{"formula": "C2HAgN4O2", "sg": "P21/c", "xc": "r2SCAN+rVV10", "average volume per atom [Å³/atom]": 10.9, "lab value": "volume = 11.75 Å³/atom (296 K, diffraction)"}
{"formula": "BiPbNa", "sg": "Cmc2₁", "xc": "r2SCAN+rVV10", "average volume per atom [Å³/atom]": 31.6}